{"formula": "LaCu4Si3", "sg": "P4/mmm, no. 123", "xc": "DFT (r2SCAN)", "B0 [GPa]": 117}
{"formula": "SrPbCdO2Cl2", "sg": "Cm", "xc": "DFT (r2SCAN)", "Vzz(Sr) [×10²¹ V/m²]": 7.74, "η of the EFG at Sr": 0.15, "Sr quadrupolar coupling magnitude [MHz]": 57.1, "position of the highest-frequency peak in the strontium NQR spectrum [MHz]": 9.50, "Vzz(Pb) [×10²¹ V/m²]": 30.9, "η of the EFG at Pb": 0.97}
{"formula": "RbBr·H2O", "sg": "Pmma, no. 51", "xc": "r²SCAN+rVV10", "bromine 4p occupation number per atom": 5.7, "DOS-weighted average of E − E_VBM over occupied Br 4p states [eV]": -0.33}
{"formula": "Sr2IrPdN", "sg": "P4/mmm, no. 123", "xc": "DFT (r2SCAN)", "iridium 5d occupation number per atom": 7.7, "occupied Ir 5d band centre relative to EF [eV]": -2.77, "palladium 4d occupation number per atom": 9.7, "occupied Pd 4d band centre relative to EF [eV]": -1.88, "nitrogen 2p occupation number per atom": 4.3, "occupied N 2p band centre relative to EF [eV]": -5.02}
{"formula": "MgGaSn2", "sg": "P4/mmm, no. 123", "xc": "DFT (r2SCAN)", "unscreened Drude ħω_p [eV]": 9.29, "lowest of the three principal unscreened plasma energies [eV]": 8.46, "ħω of the lowest plasmon [eV]": 13.20, "quasi-static Q_LSPR (−ε1/ε2) at 633 nm": 1.8, "solar energy absorption of an opaque layer [%]": 13, "T_lum (film thickness 10 nm) [%]": 14}
{"formula": "CaFeRhAs2", "sg": "I-4m2, no. 119", "xc": "DFT (r2SCAN)", "average spin moment ms per Fe site including the moments it induces [μB]": 2.42}
{"formula": "Ba2Pd6AuSb", "sg": "C2/m", "xc": "DFT (r2SCAN)", "spectral reflectance R(λ) at 450 nm [%]": 51, "spectral reflectance R(λ) at 550 nm [%]": 54, "spectral reflectance R(λ) at 633 nm [%]": 52, "spectral reflectance R(λ) at 650 nm [%]": 52}
{"formula": "C2H5ClN4", "sg": "P21/c", "xc": "hybrid DFT (HSE06)", "computed minimum direct band gap [eV]": 5.58, "computed band gap with SOC [eV]": 5.57}
{"formula": "C15H15Cl5Cu5N3S3", "sg": "Cm, no. 8", "xc": "r²SCAN+rVV10", "energy separation between the two highest valence bands [eV]": 0.07}
{"formula": "CaGeIrO5", "sg": "C2/c, no. 15", "xc": "r²SCAN shifted to the HSE06 gap", "lowest photon energy with direct absorption coefficient α_dir ≥ 10 μm⁻¹ [eV]": 1.60, "η_max of an ideal 0.5 μm thick solar cell (direct transitions only) [%]": 29.2}
{"formula": "SrAgCuSe2", "sg": "C2/m, no. 12", "xc": "DFT (r2SCAN)", "band gap pressure coefficient [meV/GPa]": 41.9, "computed dE_g/d ln V [eV]": -1.91, "computed direct band gap deformation potential ∂Eg,dir/∂ln V [eV]": -1.91, "bulk modulus [GPa]": 45.5}
{"formula": "Ti6PdZn", "sg": "Pm-3, no. 200", "xc": "DFT (r2SCAN)", "elastic tensor component C11 [GPa]": 213, "elastic tensor component C12 [GPa]": 83.6, "elastic tensor component C44 [GPa]": 42.8}
{"formula": "LiBr·H2O", "sg": "Cmcm", "xc": "r²SCAN shifted to the HSE06 gap", "lowest photon energy with direct absorption coefficient α_dir ≥ 1 μm⁻¹ [eV]": 5.86, "computed absorption onset relative to the band gap [eV]": 0.13, "lowest photon energy with direct absorption coefficient α_dir ≥ 10 μm⁻¹ [eV]": 6.52, "α_direct at λ = 589 nm [per μm]": 0.00, "η_max of an ideal 0.5 μm thick solar cell (direct transitions only) [%]": 0.0}
{"formula": "La4GeBiS2", "sg": "P2/m, no. 10", "xc": "r²SCAN+rVV10", "L*": 62, "color coordinate a*": -1, "CIELAB b* (+ yellow, − blue)": -3, "C*ab": 3}
{"formula": "AcCoC2", "sg": "Amm2, no. 38", "xc": "DFT (r2SCAN)", "6d-projected local density of states at the Fermi level per eV per actinium atom": 0.23, "5f-projected local density of states at the Fermi level per eV per actinium atom": 0.051, "3d-projected local density of states at the Fermi level per eV per cobalt atom": 0.65, "2p-projected local density of states at the Fermi level per eV per carbon atom": 0.11}
{"formula": "PdZn7", "sg": "Fm-3m, no. 225", "xc": "DFT (r2SCAN)", "remark": "metallic, and in good metals electrons carry most of the heat", "κe (Wiedemann–Franz, 300 K) [W/m-K]": 130, "Pugh's ratio B/G": 2.92, "longitudinal elastic wave velocity (vl) [km/s]": 4.43, "transverse elastic wave velocity vt [km/s]": 2.15, "average speed of sound [km/s]": 2.41, "Debye temperature TD [K]": 299, "κph,min [W/m-K]": 0.84}
{"formula": "CaYSi4", "sg": "I-4m2", "xc": "DFT (r2SCAN)", "avg. Bader charge (Ca) [e]": 1.36, "avg. Bader charge (Y) [e]": 1.64, "avg. Bader charge (Si) [e]": -0.75}
{"formula": "Cs2EuP4O12", "sg": "I-4, no. 82", "xc": "r²SCAN shifted to the HSE06 gap", "no(589 nm)": 1.56, "refractive index nc at 589 nm": 1.58}
{"formula": "Bi2Te3-type In2Te3", "xc": "r²SCAN+rVV10", "ρλ figure of merit along the worst transport axis [×10⁻¹⁶ Ω m²]": 74.3}
{"formula": "Tb3CuAl3Ge2", "sg": "P-62m", "xc": "DFT (r2SCAN)", "L*": 77, "color coordinate a*": 5, "CIELAB b* (+ yellow, − blue)": -3, "C*ab": 5}
{"formula": "Cu2ZnSnSe2S2", "sg": "Fmm2, no. 42", "xc": "DFT (r2SCAN)", "elastic tensor component C11 [GPa]": 113, "elastic tensor component C12 [GPa]": 33.8, "elastic tensor component C13 [GPa]": 57.9, "elastic tensor component C22 [GPa]": 126, "elastic tensor component C23 [GPa]": 57.4, "elastic tensor component C33 [GPa]": 95.2}
{"formula": "CsOsC3O3Cl3", "sg": "P21/c, no. 14", "xc": "DFT (r2SCAN)", "band gap pressure coefficient [meV/GPa]": -118, "computed dE_g/d ln V [eV]": 0.82, "computed direct band gap deformation potential ∂Eg,dir/∂ln V [eV]": 0.85, "bulk modulus [GPa]": 6.9}
{"formula": "CePdGa6", "sg": "P4/mmm", "xc": "DFT (r2SCAN)", "saturation magnetisation μ_0M_s [T]": 0.083, "spin polarization of the density of states at the Fermi level [%]": 4, "measured": "saturation moment per atom 0.1375 μB (layered tetragonal, single crystal, in a saturating field, 2 K, SQUID magnetization)"}
{"formula": "C12H16N6O2", "sg": "C2/c", "xc": "r²SCAN+rVV10", "average electron effective mass [mₑ]": 5.90}
{"formula": "Y6InAs2Se3", "sg": "C2/m, no. 12", "xc": "r²SCAN+rVV10", "elastic tensor component C11 [GPa]": 164, "elastic tensor component C12 [GPa]": 24.9, "elastic tensor component C13 [GPa]": 28.5, "elastic tensor component C22 [GPa]": 134, "elastic tensor component C23 [GPa]": 70.3, "elastic tensor component C33 [GPa]": 131}
{"formula": "Ce2PtSi2", "sg": "C2/m", "xc": "hybrid DFT (HSE06)", "computed bandgap energy [eV]": 0.00}
{"formula": "NiPt6Zn5", "sg": "Immm, no. 71", "xc": "DFT (r2SCAN)", "avg. Bader charge (Ni) [e]": 0.40, "avg. Bader charge (Pt) [e]": -0.63, "avg. Bader charge (Zn) [e]": 0.67}
{"formula": "CsNa3Hg", "sg": "P21/m", "xc": "DFT (r2SCAN)", "heat of formation [eV atom⁻¹]": -0.11}
{"formula": "ordered RhIn0.75Al0.25", "sg": "P4/mmm, no. 123", "xc": "DFT (r2SCAN)", "4d-projected local density of states at the Fermi level per eV per rhodium atom": 0.36, "5s-projected local density of states at the Fermi level per eV per indium atom": 0.016, "5p-projected local density of states at the Fermi level per eV per indium atom": 0.15, "3p-projected local density of states at the Fermi level per eV per aluminum atom": 0.13}
{"formula": "Sr5In5Sn", "sg": "P-6m2, no. 187", "xc": "DFT (r2SCAN)", "ε2^inter(3 eV)": 10, "ε2^inter(5 eV)": 4.8}
{"formula": "Rb5CoO2Se", "sg": "P4/mmm, no. 123", "xc": "r²SCAN+rVV10", "O quadrupolar coupling magnitude [MHz]": 0.515, "position of the highest-frequency peak in the oxygen NQR spectrum [MHz]": 0.155, "Vzz(Se) [×10²¹ V/m²]": -1.28, "η of the EFG at Se": 0.00}
{"formula": "IrTe3", "sg": "P21/c, no. 14", "xc": "r²SCAN+rVV10", "average QTAIM atomic volume of Ir [Å³]": 20.0, "average QTAIM atomic volume of Te [Å³]": 30.6}